DFT results

Compound, Symmetry, System, expt., Functional, Remark, Electron affinity χ [eV]
CdCl2-type NiCl2, R-3m, "two-dimensional structure, 3 layers", -, LDA+U, -, 5.01
SnGe2Te3, Cm, "(010) face, 4.3 Å film", -, PW91, -, 3.97
3C-SiC, F-43m, "(110) face, 15.4 Å film, hydrogen-capped", -, DFT (PBE), -, 3.40
AgAsO2, C2, "(001) face, 12.6 Å film", -, DFT (PBE), -, 2.79
wurtzite MgTe, -, "(11-20) face, 9.1 Å film", -, DFT-LDA, -, 3.34
MgZnO2, R3m, "(11-20) surface, 4.9 Å film", -, DFT (PBE), -, 3.44
Hg2SSe, P3m1, "(11-20) surface, 4.2 Å film", -, r2SCAN meta-GGA, -, 4.05
theta-Al2O3, C2/m, "(100) surface, 11.6 Å film", Al2O3 (phase not stated): electron affinity = 1.92 eV, HSE06@PBE, -, 2.22
3R-MoTe2, -, "two-dimensional structure, 1 layer", "MoTe2 (P63/mmc): electron affinity = 4.14 eV (film, 5.6 nm, UPS valence edge combined with the Tauc gap)", HSE06@PBE, -, 3.34
SrCaPBr, P4/mmm, "(110) surface, 9.2 Å film", -, r2SCAN meta-GGA, -, 2.50
Zn2SSe, P3m1, "(11-20) surface, 7.8 Å film", -, DFT (PBEsol), -, 3.59
ordered GaSe0.5S0.5, P3m1, "two-dimensional structure, 1 layer", -, DFT-LDA, doubtful, 4.46
wurtzite InN, P63mc, "(11-20) surface, 8.8 Å film", InN (P63mc): electron affinity = 5.8 eV, HSE06 hybrid DFT, -, 4.70
SnS2, I-42d, "(110) face, 8.7 Å film", "SnS2 (P-3m1): electron affinity = 4.16 eV (single crystal, 300 K, slight surface contamination, possible band bending, XPS and IPES)", DFT (PBE), -, 5.02
alpha-LiAlO2, R-3m, "(11-20) surface, 8.4 Å film", -, PBE+D3(BJ), -, 2.23
Ge4Se3S, -, sheet, -, DFT (PBEsol), -, 3.50